DFT results

According to the study of doping limits (r2SCAN, against HSE06's band edges), CaSnN2 (calcium tin nitride) (Pna2_1) has an n-type dopability limit below the conduction-band minimum (CBM) of -0.59 eV, a VBM-referenced Fermi energy at the hole-doping limit of 1.17 eV and a minimum of the electron and hole doping limits of -0.59 eV.
At the r2SCAN+rVV10 level, Bi4As2S3 (P-3m1) shows a ρ_calc of 7.57 g/cm3, an E_compound − E_competing phases of 60 meV/atom and a cohesive energy of 3.05 eV/atom.
According to RPBE, phi-Mn3Al10(0001) surface has a RPBE ΔE_ads(*N) of -1.60 eV.
At the r2SCAN level, lanthanum diphosphide (Cc) shows a ρ_calc of 4.78 g/cm3, an E_compound − E_competing phases of -17 meV/atom and a cohesive energy of 4.84 eV/atom. When LaP2 (Cc) is measured, the density is 4.86 g/cm³ (high-temperature LaAs2 type, single crystal).
According to the study of adsorption in HSE06 (starting from r2SCAN's structures), a (110) slab of HgBeS2 (mercury beryllium sulfide) (I-42d) has an energy of hydrogen adsorption with the Heyd–Scuseria–Ernzerhof (HSE06) functional of 0.94 eV.
At the r2SCAN level, β-diplatinum silicide shows a theoretical band gap of 0.00 eV.
At the r2SCAN+rVV10 level, BaCuTe2 (P4/nmm) shows a B_0 of 41 GPa.
At the RPA, on RPBE's structures level, a (001) slab of Ni4AuAl3 intermetallic (P4/mmm) shows a CO adsorption energy (RPA) of -1.23 eV.
At the r2SCAN, averaged at 300 K, over all directions level, Al2SiSe (I-42d) shows an avg. m_h* of 0.59 m₀.
At the r2SCAN level, a (101) slab of TaVW intermetallic (I4mm) shows a γ_surf of 3.01 J m⁻².
At the r2SCAN+rVV10 level, NaHf2(AsO4)3 (R-3c) shows a ρ_calc of 4.81 g/cm3, an E_compound − E_competing phases of -21 meV/atom and a cohesive energy of 5.53 eV/atom.
At the r2SCAN level, He at an interstitial site (He_i) in Ba2Pd5Au12 intermetallic (R-3m) shows a single-atom helium binding energy in the host of -0.94 eV, a volume occupied by a single inserted He atom of 5.1 Å³ and a ΔM_tot of the cell on adding one He atom of 0.00 Bohr magnetons.
According to r2SCAN, La3Pt2Cu intermetallic (Pnma) has an average volume per atom of 25.7 Å³/atom.
According to r2SCAN+rVV10, Ba3(UO2)2(As2O7)(AsO4)2 (C2/c) has a shear modulus μ of 28 GPa and a Young's modulus (Y) of 72 GPa.
According to r2SCAN, Ca3Se2S (Immm) has a formation energy from the elements of -2.36 eV/atom.
At the r2SCAN level, a (001) slab of Fe3Ni intermetallic (Cmmm) shows a γ_surf of 2.45 J m⁻².
According to r2SCAN+rVV10, CePdIn4 intermetallic (Cmcm) has a crystal elongation from the Wulff construction of 1.03, a flatness of the equilibrium crystal shape of 1.03, a percentage area of the main crystallographic form in the equilibrium habit of 41 %, a weighted surface energy γ̄ (Wulff shape) of 1.07 J m⁻², a formation energy at a particle size of 5 nm of -0.394 eV/atom and a sphericity Ψ of the equilibrium particle shape of 0.95.
According to r2SCAN, inverse perovskite La3SnN has a formation energy from the elements of -1.15 eV/atom.
At the r2SCAN+rVV10 level, TiBi4 intermetallic (P4/mcc) shows a B_0 of 36 GPa.
According to HSE06, lead metatantalate (Pnma) has a theoretical band gap of 3.90 eV.
According to r2SCAN+D4, HgAs2 (P-3m1) (remark: with spin-orbit coupling) has an E_compound − E_competing phases of 45 meV/atom.
At the r2SCAN level, the (011) surface of Au2GeO3 (P212121) shows an E_vac − E_VBM of 6.57 eV.
At the PBEsol level, La2InO2 (I4/mmm) shows a shear modulus μ of 29 GPa and a Young's modulus (Y) of 74 GPa.
At the r2SCAN level, MnFe3Co4 (Im-3m) shows a magnetization M of 2.36 Bohr magnetons per atom.
At the r2SCAN+U level, thortveitite-type manganese pyrophosphate shows a site magnetic moment (max.) of 4.26 Bohr magnetons, a magnetic polarization J of 0.00 T and an energetic preference for ferromagnetism over the lowest-lying alternative ordering of -2 meV per magnetic atom.
According to r2SCAN+D4, Y4N3 (yttrium nitride) (R-3m) has a shear modulus μ of 65 GPa and a Young's modulus (Y) of 164 GPa.
At the r2SCAN level, PdCu2Se (palladium copper selenide) (Cmcm) shows a ρ_calc of 8.38 g/cm3, an E_compound − E_competing phases of 142 meV/atom, a cohesive energy of 3.67 eV/atom and a DOS at E_F of 0.17 per eV per atom.
At the PBEsol level, the (221) surface of Nb3B2 (P4/mbm) shows a γ_surf of 3.41 J m⁻².
At the r2SCAN level, Pr2AuP3 (praseodymium gold phosphide) (Pnma) shows an average volume per atom of 22.4 Å³/atom. In experiments on Pr2AuP3 (Pnma), the volume is 21.60 Å³/atom (diffraction).
According to r2SCAN, Y2HfN (yttrium hafnium nitride) (Immm) has a magnetization M of 0.00 Bohr magnetons per atom.
At the r2SCAN level, La9Ni2In3 intermetallic (P-3m1) shows a magnetization M of 0.00 Bohr magnetons per atom.
According to r2SCAN, FeCoAl2 intermetallic (P4/mmm) has a shear modulus μ of 108 GPa and a Young's modulus (Y) of 254 GPa.